Calculated properties

PBE0@PBE run on tetragonal K4HI3 (P4/mmm, #123) finished: calculated band gap = 4.94 eV
SCAN run on orthorhombic Pb3F5I (Cmc21, #36), shear strain of +1.2% between the [010] and [100] directions finished: calculated band gap = 3.33 eV
PBE0 run on GaAl3P2Sb2 (P-4m2), +1% biaxial strain in the (001) plane finished: calculated band gap = 2.17 eV
HSE06@PBE run on SbI3 (P63), -2.4% uniaxial strain along [11-20] finished: calculated band gap = 2.16 eV [observed: unstrained SbI3 (R-3): band gap 2.3 eV]
LDA run on cubic K2SeBr6 (Fm-3m, #225), under uniaxial strain of -0.5% in the [110] direction finished: calculated band gap = 1.16 eV
HSE06@PBE run on wurtzite AlN (P63mc, #186), under uniaxial strain of +2% in the [11-20] direction finished: calculated band gap = 5.23 eV [observed: unstrained AlN (2H, P63mc): band gap 6.2 eV (300 K)]
HSE06@PBE run on B4 MgO, shear strain of +1.5% between the [11-20] and [1-100] directions finished: calculated band gap = 5.07 eV [observed: unstrained MgO (Fm-3m): band gap 7.83 eV]
AM05 run on orthorhombic Ni2AlAs (Pmc21, #26), -3% (010) biaxial strain finished: calculated band gap = 0.00 eV
SCAN run on tetragonal V3PdCu3Mg (P4mm, #99) finished: calculated band gap = 0.00 eV
PBE0@PBE run on antifluorite Li2Te (Fm-3m), +2.25% uniaxial strain along [001], other dimensions held finished: calculated band gap = 3.80 eV
HSE06@PBE run on tetragonal B3AlP4 (P-4m2, #115) finished: calculated band gap = 1.16 eV
LDA run on α-Zr (P63/mmc), +2% biaxial strain in the (10-10) plane finished: calculated band gap = 0.00 eV [observed: unstrained Zr (hexagonal, P63/mmc): band gap 0 eV (a metal, no gap)]
PBE+D4 run on tetragonal Al2AsSb (P-4m2, #115) finished: calculated band gap = 0.83 eV
HSE run on Sc8AlInN10 (P2/m), +4.5% biaxial strain in the (001) plane (remark: doubtful: the step to a band edge, which was taken from another method's bands, may not hold here) finished: calculated band gap = 1.20 eV
GGA-PBEsol run on monoclinic Ag2Al2SeS3 (C2, #5), -3% (001) biaxial strain finished: calculated band gap = 1.75 eV
PBE0@PBE run on GaAl3O6 (R-3), +2% uniaxial strain along [11-20] finished: calculated band gap = 6.92 eV [observed: GaAl3O6 (alloy, R-3c): band gap 7.88 eV (film, XPS energy-loss onset)]